crystal, symmetry, theory, result, experimental value
V₂PdCuS₄, No. 149, DFT (PBEsol), E_form -0.78 eV atom⁻¹, -
Zn₂Pb₂SbPAs₂, No. 1, DFT (PBEsol), E_form 0.06 eV atom⁻¹, -
scandium antimonide (ScSb), No. 194, revTPSS, average volume per atom 25.4 Å3/atom, ScSb (Fm-3m): volume 25.14 Å³/atom (diffraction)
Fe2Pt2Ni5, C2/m, r2SCAN meta-GGA, magnetization M 1.15 μ_B/atom, -
Ni₂FeCo, No. 119, MEAM (force field), average volume per atom 11.3 Å3/atom, -
Co₆PdGe₄, No. 156, HSE06 hybrid DFT, DOS near E_F (about ±0.4 eV) 0.255 states/eV per atom; DOS spin polarization near E_F -7.65 %; maximum atom-resolved spin moment 2.045 Bohr magnetons, -
double perovskite Cs₂NaInBr₆, -, DFT (PBEsol), compression modulus 18 GPa, -
Zr₂Se₃Te, No. 12, r2SCAN+D3(BJ), average volume per atom 27.1 Å3/atom, -